formula & symmetry & system & functional & remark & result & lab value \\
\hline
monoclinic tungstia & P2$_1$/c, no. 14 & - & hybrid DFT (HSE06) & doubtful: it includes the strain energy of another functional's geometry & enthalpy of formation -2.13 eV/atom & formation enthalpy = -2.184 eV/atom \\
Au$_2$Sb & P6$_3$/mmc, no. 194 & Si incorporated on the Sb sublattice, 1 of 8 replaced & PBEsol+D3(BJ) & doubtful: it includes the strain energy of another functional's geometry & substitution energy 0.11 eV & - \\